{"compound": "MgPt2In", "space_group": "I4/mmm", "system": "+3% biaxial strain in the (001) plane, other dimensions held", "method": "HSE06 hybrid DFT", "electronic density of states near the Fermi level (within about 0.2 eV) [states/eV per atom]": 0.298, "average electron speed at the Fermi level [10⁵ m/s]": 9.178, "strain energy [meV atom⁻¹]": 26.90, "mean biaxial stress (tension positive) [GPa]": 8.198}
{"compound": "RaLi₂GeSe₄", "space_group": "No. 121", "method": "PET-MAD-S 1.6 (machine-learned potential)", "volume [Å3/atom]": 27.4}
{"compound": "Al₂Au₂S₂TeSe", "space_group": "No. 1", "method": "vdW-DF-cx", "harmonic mean of the directional hole effective masses [mₑ]": 0.495}
{"compound": "PdRh₂Si₂", "space_group": "No. 127", "method": "TM", "electronic density of states near the Fermi level (within about 0.2 eV) [states/eV per atom]": 0.398}
{"compound": "Ir₃Co₂Ti₃", "space_group": "No. 189", "system": "-3.6% strain along [0001], no Poisson relaxation", "method": "AM05", "electronic density of states near the Fermi level (within about 0.2 eV) [states/eV per atom]": 0.976}
{"compound": "AuPt₂Ru", "space_group": "No. 123", "method": "optPBE-vdW", "electronic density of states near the Fermi level (within about 0.2 eV) [states/eV per atom]": 1.200, "average electron speed at the Fermi level [10⁵ m/s]": 3.217}
{"compound": "MoAl", "space_group": "Cmcm", "method": "AM05", "electronic density of states near the Fermi level (within about 0.2 eV) [states/eV per atom]": 0.710, "average electron speed at the Fermi level [10⁵ m/s]": 3.538}
{"compound": "ScIrGa2", "space_group": "Cmcm", "system": "-3% uniaxial strain along [010]", "method": "r2SCAN meta-GGA", "electronic density of states near the Fermi level (within about 0.2 eV) [states/eV per atom]": 0.518, "strain energy [meV atom⁻¹]": 6.986, "uniaxial stress (tension positive) [GPa]": -4.268}
{"compound": "Al2CS", "space_group": "P-4m2", "method": "HSE06 hybrid DFT", "theoretical lowest direct band-gap energy E_dir [eV]": 2.292}
{"compound": "HgMg₃Te₄", "space_group": "No. 215", "system": "+3% axial strain in the [001] direction", "method": "PET-OMat-S (machine-learned potential)", "volume [Å3/atom]": 35.3}
{"compound": "TaIrCo4", "space_group": "F-43m", "method": "r2SCAN meta-GGA", "electronic density of states near the Fermi level (within about 0.2 eV) [states/eV per atom]": 0.931, "spin polarization around the Fermi energy [%]": -57.93, "maximum local spin moment [μB]": 1.928}
{"compound": "inverse perovskite InSc₃N", "system": "-3% axial strain in the [111] direction", "method": "HSE06 hybrid DFT", "volume [Å3/atom]": 17.3, "expt.": "unstrained InSc3N (Pm-3m): volume 17.60 Å³/atom (diffraction)"}